Simulation summary

VFeCoIn [F-43m, #216] was studied in SevenNet-l3i5 (machine-learned potential) (remark: not the ground state; without LO-TO splitting), where its ω_max(Γ) equals 228 cm^-1. Within HISS, W3Hg [Pm-3n, #223] (remark: without LO-TO splitting) is found to have an ω_max(Γ) of 194 cm^-1. Within r2SCAN, Pd5Ge7 [I4mm, #107] (remark: without LO-TO splitting) is found to have an ω_max(Γ) of 257 cm^-1. MgIn2SnAs4 [I-42m] was studied in r2SCAN (remark: without LO-TO splitting), where its ω_max(Γ) equals 290 cm^-1. Sr3Bi2O4Te2 [R-3m, #166] was studied in HSE06+D3(BJ) (remark: without LO-TO splitting), where its ω_max(Γ) equals 427 cm^-1. Within HSE06, Ba4BiAsO8 [Cmmm] (remark: without LO-TO splitting) is found to have an ω_max(Γ) of 693 cm^-1. Ca4Cu3AuGa2 [Cm] was studied in PBEsol (remark: without LO-TO splitting), where its ω_max(Γ) equals 214 cm^-1. Within sX-LDA, NaCl-type strontium oxide ([001], [110] shear strain component = +3.6%) (remark: without LO-TO splitting) is found to have an ω_max(Γ) of 242 cm^-1. Measurements on unstrained SrO (Fm-3m) find a highest zone-centre phonon of 227 cm⁻¹ (infrared dielectric response). Within vdW-DF, delta-AuSn [P63/mmc] (-1.2% biaxial strain in the (0001) plane) (remark: without LO-TO splitting) is found to have an ω_max(Γ) of 133 cm^-1. RhAsS [P213] was studied in PET-OMAD-S (machine-learned potential) (remark: without LO-TO splitting), where its ω_max(Γ) equals 371 cm^-1. Cu2SnSb [R-3m, #166] was studied in MACE-MPA-0 (machine-learned potential) (remark: without LO-TO splitting), where its ω_max(Γ) equals 128 cm^-1. TiV2S3Se3 [P3m1, #156] was studied in rVV10 (remark: without LO-TO splitting), where its ω_max(Γ) equals 366 cm^-1. CdGeBi2 [I-42d, #122] was studied in LDA (remark: without LO-TO splitting), where its ω_max(Γ) equals 189 cm^-1. Within r2SCAN, Cs2PoI6 [I4/m, #87] (+4.5% (001) biaxial strain) (remark: without LO-TO splitting) is found to have an ω_max(Γ) of 137 cm^-1. Within LDA, Cu2SnBr6 [R-3, #148] (at a pressure of 8 GPa) (remark: without LO-TO splitting) is found to have an ω_max(Γ) of 228 cm^-1. Within MACE-MPA-0+D3(BJ) (machine-learned potential), InGa4As2Sb3 [Imm2, #44] (-1% (001) biaxial strain) (remark: without LO-TO splitting) is found to have an ω_max(Γ) of 242 cm^-1.